DFT results

crystal & symmetry & case & theory & remark & result & observed \\
\hline
GaAl$_{4}$As$_{4}$Sb & I$\bar{4}$m2 & - & PET-MAD-S 1.6+D3(BJ) (machine-learned potential) & without LO-TO splitting & top zone-centre optical mode 387 1/cm & - \\
V$_{4}$GeSiN$_{2}$ & P$\bar{6}$m2 & - & hybrid DFT (HSE06) & - & DOS near E$_{F}$ (about ±0.2 eV) 0.644 states/eV per atom & - \\
La2MoO6 & I41/acd & Ru substituting for Mo, 1 in 4 & hybrid DFT (HSE06) & - & calculated largest energy gap near the Fermi level 2.322 eV; calculated electronic gap between occupied and empty levels 2.322 eV; net μ$_{spin}$ per cell 2 μB; largest single-site spin moment (m$_{max}$) 1.159 μB & La2MoO6 (I41/acd): optical gap 3.65 eV (at an unstated temperature, by reflection spectroscopy, on a powder) \\
FrCuAs & C2/m & - & r2SCAN+D3(BJ)-ATM+SOC & doubtful: it includes the strain energy of another functional's geometry & enthalpy of formation -0.3 eV atom⁻¹ & - \\
TiSn$_{3}$S$_{7}$Se & R3m & neutral sulfur vacancy defect (site 2 of 3), pure-element reservoirs, 24-atom supercell & MS2 & doubtful: it includes the strain energy of another functional's geometry & energy of formation 1.5 eV & - \\
Ti$_{3}$VMoC$_{5}$ & Cm & - & HSEsol & - & calculated bandgap 0.0 eV & - \\
Sn$_{3}$PO$_{4}$F$_{3}$ & R3 & - & HSE03 & - & calculated largest energy gap near the Fermi level 4.701 eV; calculated electronic gap between occupied and empty levels 4.701 eV & band gap 4.31 eV (powder, 295 K, diffuse reflectance) \\
TaNi6Ga & P4/mmm & Nb substituting for Ta, 1 in 4 & r2SCAN+SOC & doubtful: the average over energy may be far from the value at the Fermi level itself, and can even change the other way & DOS near E$_{F}$ (about ±0.4 eV) 0.436 states/eV per atom & - \\
rock-salt SnSe & Fm-3m & Ge substituting for Se, 1 in 16 & hybrid DFT (HSE06) & - & calculated electronic gap between occupied and empty levels 0.000 eV & - \\
CaMg2AsSb & P3m1 & (11-20) surface, 11.2 Å film & DFT (LDA) & doubtful: it includes the strain energy of another functional's geometry & γ$_{surf}$ 0.8 J m⁻² & - \\
RhNiCuZn & F$\bar{4}$3m & cadmium substituting for copper, on 1 of 8 sublattice sites & DFT (PBEsol) & - & DOS near E$_{F}$ (about ±0.4 eV) 1.223 states/eV per atom & - \\
MnNiS$_{4}$ & C2/m & nanosheet, 2 monolayers & DFT (r2SCAN) & - & E$_{vac}$ − E$_{F}$ 5.9 eV & - \\
Hf$_{4}$C$_{2}$AsTe & P$\bar{6}$m2 & titanium substituting for hafnium (site 1 of 2), on 1 of 16 sublattice sites & DFT (PBEsol) & - & substitution energy E$_{sub}$ 0.3 eV & - \\
BaGeOsO$_{6}$(11$\bar{2}$0) surface & P312 & 10.3 Å slab & DFT (PBEsol) & - & ionization potential 5.4 eV & - \\
Co8AlB3 & P422 & - & MACE-MPA-0 (machine-learned potential) & - & bulk modulus 221 GPa & - \\
IrRhZnSi & F-43m & (110) surface, 8.4 Å film & DFT (r2SCAN) & - & DOS near E$_{F}$ (about ±0.2 eV) 0.443 states/eV per atom & - \\